Computed values

We ran PBEsol on the (11-20) face of PdCo2NiGe2 in P3m1 (film 4.0 angstroms in thickness) and found that its work function is 4.7 eV. When the (100) surface of TiNiGeSi in Pmn21 (5.8 Å film) is calculated with PBEsol, the work function is 4.5 eV. We ran HSE12 on the (11-20) face of NaLi2LaP2 in P-3m1 (film 10.7 angstroms in thickness) and found that its computed minimum direct energy gap is 1.940 eV. When bulk BaCu2Se2 (Pnma) is measured, the band gap is 1.8 eV (powder, 295 K, diffuse reflectance). When the (001) face of orthorhombic BaCu2Se2 (film 10.6 angstroms in thickness) is calculated with HSE12s, the computed minimum direct energy gap is 1.577 eV. When the Zn_Cu defect in SrCu2O2 in I41/amd (1-in-12 replacement) is calculated with HSE06, the energy of substitution is 1.2 eV. When the O_F defect (3-fold site) in LiCaUF8 in I-4 (6.25% O-doped) is calculated with LDA+U, the total magnetic moment per cell is 1 μB and the maximum atom-resolved spin moment is 1.031 μB. When Sn substituting for As in KAs4O6Br in P6/mmm (1 in 12) is calculated with DD-RSH-CAM, the computed E_gap (HOMO-LUMO) is 2.449 eV, the total magnetic moment per cell is 1 μB and the maximum atom-resolved spin moment is 0.161 μB. We ran PET-OMat-S (machine-learned potential) on Sr2Ni4Mg3Zn3 in Cmmm and found that its VRH shear modulus G is 30.86 GPa, its E_Hill is 79.21 GPa, its maximum phonon frequency at Γ (simulation cell) is 353.8 cm⁻¹, its VRH Poisson's ratio is 0.283, its polycrystalline longitudinal sound velocity is 4.495 km/s and its v_t (polycrystal) is 2.471 km/s. We ran LDA on the (010) face of Al2Ge2O7 in P21/c (film 14.4 angstroms in thickness) and found that its CBM depth below vacuum is 5.0 eV. We ran HSEsol on the (110) surface of RuCoGaGe in F-43m (10.4 Å film) and found that its work function is 5.0 eV. When the neutral Rh_i defect in Ba4RhO in P2/m (24 atoms/cell) is calculated with HSE03, the electronic density of states near the Fermi level (within about 0.4 eV) is 0.532 states/eV per atom. We ran r2SCAN on the (010) face of iron pernitride in Pnnm (film 11.4 angstroms in thickness) and found that its mean NN distance is 1.477 Å, its film thickness t from the outermost nuclear positions is 9.564 Å and its shortest nearest-neighbor distance is 1.220 Å. When the (110) face of MgTiZn2 in Fm-3m (film 8.9 angstroms in thickness) is calculated with r2SCAN, the work function is 4.4 eV. When Mo2P3 in C2/m is calculated with LDA, the electronic density of states near the Fermi level (within about 0.4 eV) is 0.399 states/eV per atom. When TaMo2 in P4/mmm is calculated with SevenNet-0 (machine-learned potential), the lowest Γ-point phonon frequency excluding acoustic modes (imaginary reported as negative) is 57.40 cm⁻¹. We ran PET-MAD-S 1.6 (machine-learned potential) on the (100) face of HfPtZn in Cmcm (film 4.3 angstroms in thickness) and found that its specific surface energy is 2.0 J m⁻². We ran optB88-vdW on Co3Cu2 in Cm and found that its electronic density of states near the Fermi level (within about 0.4 eV) is 1.078 states/eV per atom, its spin polarization P close to the Fermi level is -64.09 % and its maximum atom-resolved spin moment is 1.566 μB. We ran HSE06 on a neutral At interstitial in BaH2At in Cm (32-atom cell) (remark: doubtful: the cell, or its vacuum, may be too small for this result) and found that its computed widest band gap in the vicinity of the Fermi level is 2.058 eV, its computed E_gap (HOMO-LUMO) is 0.000 eV, its total magnetic moment per cell is 0.000 μB and its maximum atom-resolved spin moment is 0.000 μB. We ran r2SCAN on the Al_B defect in AlB2-type vanadium diboride in P6/mmm (1-in-16 replacement) and found that its electronic density of states near the Fermi level (within about 0.4 eV) is 0.384 states/eV per atom. We ran LDA on the Re_Mg defect in cubic dimagnesium germanide (1-in-16 replacement) (remark: doubtful) and found that its energy of substitution is 3.3 eV. We ran r2SCAN on MgPt4Pd4 in I4/mmm and found that its electronic density of states near the Fermi level (within about 0.2 eV) is 1.006 states/eV per atom. We ran LDA on a 2D slab of V2Sn3Se10 in C2/m (number of layers: 1) and found that its electronic density of states near the Fermi level (within about 0.2 eV) is 0.534 states/eV per atom, its spin polarization P close to the Fermi level is 65.97 % and its maximum atom-resolved spin moment is 0.938 μB. When the (100) face of ErCo2Si2 in I4/mmm (film 7.6 angstroms in thickness) is calculated with PBEsol, the magnetic moment per atom is 0.5 μ_B/atom. When the (11-20) face of Sr2AsI in R-3m (film 9.1 angstroms in thickness) is calculated with HSE06, the IP is 3.8 eV. We ran DD-r²SCANH on SrCaZr2O6 in Pmn21 and found that its optical transition energy (median) is 11.05 eV. When the F_O defect (site 3 of 3) in Ba2LaRuO6 in P-1 (1-in-24 replacement) is calculated with HSE06 (remark: not the ground state; doubtful), the computed widest band gap in the vicinity of the Fermi level is 1.081 eV. When Au substituting for Mg (4-fold site) in Mg5ZnGa2 in P63/mmc (1 in 30) is calculated with HSE06, the energy of substitution is -0.7 eV. When the (001) face of RaCrS2 in P4/nmm (film 9.1 angstroms in thickness) is calculated with r2SCAN, the magnetic moment per atom is 1.0 μ_B/atom. When Pt substituting for Ru in MgSc3Ru2 in P4/mmm (1 in 8) is calculated with SevenNet-0 (machine-learned potential), the energy of substitution is -1.7 eV. When the (100) face of YAgS2 in P2/m (film 6.5 angstroms in thickness) is calculated with HSE06, the mean NN distance is 2.557 Å, the film thickness t from the outermost nuclear positions is 4.769 Å and the shortest nearest-neighbor distance is 2.486 Å. When Rb2PdH2 in I4/mmm is calculated with HSE06 (remark: doubtful: it includes the strain energy of another functional's geometry), the formation energy per atom is -0.3 eV atom⁻¹. When Sc2GaAlO6 in R-3 is calculated with r2SCAN, the elastic constant C33 is 227.5 GPa, the elastic constant C44 is 79.39 GPa, the maximum phonon frequency at Γ (simulation cell) is 715.6 cm⁻¹, the VRH Poisson's ratio is 0.268, the polycrystalline longitudinal sound velocity is 8.028 km/s and the v_t (polycrystal) is 4.519 km/s.